Calculations on WSTe (P-6m2) with PBE+D3(BJ) yield an a-axis length of 3.308 Å, a c of 12.94 Å, a density of 9.304 g/cm3, an average distance from each atom to its closest neighbor of 2.569 Å, a shortest S–neighbor distance in the first coordination shell of 2.443 Å and a longest S–neighbour distance in the first coordination sphere of 2.443 Å.

Calculations on Be2MgN2 (P-3m1) with r2SCAN+D4 yield an atomic volume of 7.5 A^3/atom. Experiment gives it a volume of 7.70 Å³/atom (diffraction).

With DFT-PBE, we obtain for SiTi (Fm-3m) (-1.5% biaxial strain in the (001) plane) an atomic volume of 16.1 A^3/atom.

With rSCAN, we obtain for CrCdO2 (P2_1/m) a density of states within about 0.2 eV of the Fermi energy of 0.242 states/eV per atom, a spin polarisation of the electronic states near the Fermi level of 65.16 % and a maximum site-projected spin moment of 3.323 μ_B.

Calculations on bcc Fe (Im-3m) with DFT-r2SCAN yield a θD from the mean sound velocity of 426.9 K. Measurements on it find a Debye temperature of 467 K (bulk Fe, approximate value).

With PW91, we obtain for CuPt-ordered In2PAs (R3m) (-1.5% biaxial strain in the (0001) plane) a strain-induced change in total energy of 4.765 meV/atom and an average in-plane normal stress (+ tensile, − compressive) of -1.837 GPa.

With DFT (LDA), we obtain for zinc blende CdS a Poisson's ratio νH in the Hill approximation of 0.376, an isotropic aggregate VP of 4.361 km/s, an isotropic aggregate VS of 1.946 km/s and a θD from the mean sound velocity of 226.6 K. When CdS (P63mc) is measured, the Poisson's ratio is 0.38, the longitudinal speed of sound is 4.5 km/s (300 K), the transverse speed of sound is 1.76 km/s and the Debye temperature is 215 K (from elastic constants, low-temperature limit, T = 0).

With DFT-r2SCAN, we obtain for CuIr (P-6m2) a density of states within about 0.2 eV of the Fermi energy of 1.100 states/eV per atom and an average Fermi velocity of 3.180 10⁵ m/s.

With optB88-vdW, we obtain for WTaGeSi3 (Cm) an atomic volume of 14.9 A^3/atom.

With MS2, we obtain for Ag2LiP (Fm-3m) a density of states within about 0.2 eV of the Fermi energy of 0.112 states/eV per atom.

With DFT-PBEsol, we obtain for Ca4GeN4 (P2_1/c) (+3% biaxial strain in the (010) plane) an atomic volume of 15.8 A^3/atom.

With PET-MAD-S 1.6 (machine-learned potential), we obtain for Li6GeWS8 (P-42m) a ΔEf of -1.05 eV atom⁻¹.

Calculations on CrYAsS (P4/nmm) (on the lattice of LaCrAsS) with DFT-PBEsol yield a density of states within about 0.2 eV of the Fermi energy of 0.259 states/eV per atom and a maximum site-projected spin moment of 2.808 μ_B.

Calculations on Ge3P4 (P31c) with DFT-r2SCAN yield an atomic volume of 22.0 A^3/atom.

With PET-OMAD-S+D3(BJ) (machine-learned potential), we obtain for rhombohedral Sb2Se3 an atomic volume of 24.8 A^3/atom. Experiment gives Sb2Se3 (Pnma) a volume of 27.09 Å³/atom (diffraction).

Calculations on GaAlN2 (P3m1) with PBEsol0 yield a calculated lowest direct band-gap energy E_dir of 4.795 eV.

Calculations on CaPt2Al9 (P6/mmm) (-2% biaxial strain in the (0001) plane) with DFT-PBE yield an a-axis length of 8.047 Å, a c of 4.014 Å, a density of 4.964 g/cm3, an average distance from each atom to its closest neighbor of 2.612 Å, a shortest Ca–neighbor distance in the first coordination shell of 3.466 Å and a longest Ca–neighbour distance in the first coordination sphere of 3.466 Å.

Calculations on ordered Ga0.8In0.2P0.8As0.2 (R3m) with DFT-r2SCAN yield a directionally averaged hole effective mass (harmonic mean) of 0.241 m0.

Calculations on PbCd2 (P6_3/mmc) (at 6 GPa) with PET-OMat-S (machine-learned potential) yield an atomic volume of 24.0 A^3/atom.

With DFT-PBE, we obtain for zinc-blende GaAs (F-43m) an atomic volume of 23.9 A^3/atom. Experiment gives it a volume of 22.59 Å³/atom (diffraction).

With DFT-PBEsol, we obtain for wurtzite AlSb (P63mc) (+1.5% biaxial strain in the (0001) plane) (remark: doubtful) a static dielectric constant κ of 13.3. When unstrained AlSb (zincblende, F-43m) is measured, the static permittivity is 11.

With HSE06@PBE, we obtain for ordered Cd0.25Zn0.75Te (Cm) (-0.75% biaxial strain in the (001) plane) a calculated bandgap of 1.90 eV.

Calculations on ordered Sr0.5Ba0.5TiO3 (P4/mmm) (-2% biaxial strain in the (001) plane) with rev-vdW-DF2 yield a calculated lowest direct band-gap energy E_dir of 2.039 eV. When Sr0.5Ba0.5TiO3 (alloy, Pm-3m) is measured, the smallest direct gap is 3.96 eV (film, optical transmittance).

Calculations on VCrO4 (I4_1md) (+2.25% shear strain between [100] and [001]) with DFT (LDA) yield a calculated bandgap of 0.00 eV. When VCrO4 (Cmcm) is measured, the optical gap is 2.62 eV (from a Tauc plot for direct transitions, at room temperature, by optical absorption, on a pressed polycrystalline pellet).

Calculations on W2GaCuO8 (C2/c) (+1% biaxial strain in the (100) plane) with PBE0 yield a calculated bandgap of 2.47 eV.

Calculations on GaYSc2SiO8 (Cm) with MACE-MPA-0 (machine-learned potential) yield a ΔEf of -2.98 eV atom⁻¹.

Calculations on LiKSe (P4/nmm) with r2SCAN+D3(BJ) yield a calculated lowest direct band-gap energy E_dir of 3.377 eV.

With PET-MAD-S 1.6 (machine-learned potential), we obtain for LiFeP (P4/nmm) (+3% uniaxial strain along [001], other dimensions held) (remark: without LO-TO splitting) a highest Γ-point phonon frequency of 402 cm-1.

With DFT-PBEsol, we obtain for HfNbTi2O8 (Cmm2) a maximum site-projected spin moment of 0.278 μ_B.

Calculations on Al2InLuAs4 (P4/mmm) (on the lattice of ScInAl2As4) with DFT-PBEsol yield a density of states within about 0.2 eV of the Fermi energy of 0.297 states/eV per atom.

With DFT-PBE, we obtain for CsAu3O2 (P-3m1) (-2.25% biaxial strain in the (10-10) plane) (remark: without LO-TO splitting) a highest Γ-point phonon frequency of 537 cm-1.

With PET-OMat-S (machine-learned potential), we obtain for Mo2WNb (Fm-3m) a ΔEf of -0.09 eV atom⁻¹.